Calculated properties

DFT (PBEsol) run on LiHgBiF6 (P3) (remark: without LO-TO splitting) finished: highest zone-center phonon = 405 cm⁻¹
DFT (PBEsol) run on NaK2OCl (P4/mbm) finished: volume = 23.8 Å³ per atom
DFT (PBEsol) run on HfZr2N2 (Immm) finished: lowest optical phonon at the zone centre (negative if imaginary) = 131.8 cm⁻¹, electron-phonon coupling constant λ = 0.495, electrons' mean free path at 300 K = 5.555 nm
DFT (r2SCAN) run on Mg2NaAlTe4 (I-42m), on the lattice of Mg2AgAlTe4 finished: lowest optical phonon at the zone centre (negative if imaginary) = 35.83 cm⁻¹, mean electronic relative permittivity = 5.051, long-wavelength refractive index (mean over directions) = 2.248, birefringence (extraordinary less ordinary index) = 0.057
DFT (PBEsol) run on RbLiTlSb (R3m) (remark: without LO-TO splitting) finished: highest zone-center phonon = 348 cm⁻¹
DFT (PBEsol) run on RbAg2AuS2 (C2/m) finished: electron effective mass = 0.42 electron masses
MACE-MPA-0 (machine-learned potential) run on HfNbCr4 (F-43m), +1.5% biaxial strain parallel to (110) (remark: without LO-TO splitting) finished: highest zone-center phonon = 291 cm⁻¹
PET-MAD-S 1.6 (machine-learned potential) run on ZrZnInAl (Pmmm) finished: volume = 18.4 Å³ per atom
HSEsol run on InGa4P5 (Imm2) (remark: doubtful) finished: electron effective mass = 0.38 electron masses
DFT (PBEsol) run on Ti4NiPt3Ge4 (P-43m) finished: volume = 16.6 Å³ per atom
DFT (r2SCAN) run on CoMn (Pm-3m) finished: magnetic moment = 2.03 μB per atom
HLE16 run on BaSrZr2O6 (Imm2) finished: calculated band gap = 3.71 eV
DFT (r2SCAN) run on Ta2O5 (C2/m), pressure: 9 GPa finished: density = 8.135 g/cm³, mean distance to the nearest neighbour = 1.899 Å, shortest distance from O to its first shell of neighbours = 1.881 Å, longest distance from O to its first shell of neighbours = 2.034 Å, change in volume = -26.44 %; vs measured: Ta2O5 (phase not stated) at ambient pressure: density 8.24 g/cm³
PBEsol+D3 run on RbBa2SbO (P4/mmm) (remark: doubtful: the gap is so narrow that the bands may be crossed or inverted) finished: calculated smallest direct gap = 0.096 eV
hybrid DFT (HSE06) run on Mg2Ge2PBi2As (C2) (remark: doubtful: it includes the strain energy of another functional's geometry) finished: energy of mixing from Mg2Ge2PAs3 and Mg2Ge2PBi3 in the C2 structure = 32.98 meV/atom
PBEsol+DMFT run on Sc2Ru3Sn (C2/m) finished: largest lasting moment of a d shell in the paramagnet = 0.106 μB, largest instantaneous moment of a d shell = 1.432 μB, mass enhancement of the quasiparticles = 1.137
r2SCAN+rVV10 run on WRh3 (P63/mmc) finished: volume = 13.9 Å³ per atom; vs measured: volume 14.00 Å³/atom (diffraction)
DFT (PBEsol) run on HfVCS (P-6m2) finished: bulk modulus = 199 GPa
DFT (r2SCAN) run on BaAgO2 (P4/mmm) finished: formation energy = -1.62 eV per atom
PBEsol+D3(BJ)-ATM run on CuAlCl4 (C2) finished: calculated band gap = 2.83 eV; vs measured: CuAlCl4 (P-42c): optical gap 4.3 eV (powder, diffuse reflectance edge)
r2SCAN+D3(BJ)-ATM run on Fr5CuO2Po (P4/mmm) finished: formation energy = -1.10 eV per atom
DFT (r2SCAN) run on hexagonal ZnTe (P63mc), shear strain of +3.6% between the [1-100] and [11-20] directions finished: energy relative to the unstrained cell = 2.851 meV/atom, shear stress = 0.889 GPa
DFT (r2SCAN) run on fcc Ir finished: electron-phonon coupling constant λ = 0.425, electrons' mean free path at 300 K = 8.621 nm; vs measured: electron–phonon coupling constant 0.34 (by McMillan's formula, from Tc and Debye temperature with mu* = 0.13)
DFT (r2SCAN) run on ScPd4AlGa2 (P4/mmm) finished: calculated band gap = 0.00 eV
BEEF-vdW run on Nb2IrPt5 (I4/mmm) finished: volume = 16.0 Å³ per atom
DFT (PBEsol) run on Rb4SSe (P4/mmm), +1% biaxial strain in the (001) plane, other dimensions held finished: energy relative to the unstrained cell = 0.857 meV/atom, mean in-plane stress, positive in tension = 0.375 GPa
DFT (PBEsol) run on zinc-blende CuBr, pressure: 0.5 GPa finished: calculated band gap = 0.46 eV; vs measured: CuBr (cubic, F-43m) at ambient pressure: band gap 2.94 eV (300 K, direct)
hybrid DFT (HSE06) run on Y2Ni4SnSi3 (Amm2) finished: volume = 15.9 Å³ per atom
DFT (PBEsol) run on In3AlP3Sb (Cm), constrained to the Ga3AlP3Sb lattice finished: calculated smallest direct gap = 0.436 eV
DFT (r2SCAN) run on MgBe2Sb2 (P-3m1) (remark: without LO-TO splitting) finished: highest zone-center phonon = 425 cm⁻¹
DFT (PBEsol) run on LaPbO2Cl (I4mm) (remark: without LO-TO splitting) finished: highest zone-center phonon = 437 cm⁻¹
HISS run on YAu5As (P4/mmm) finished: density of states within about 0.2 eV of the Fermi level = 0.341 states/eV per atom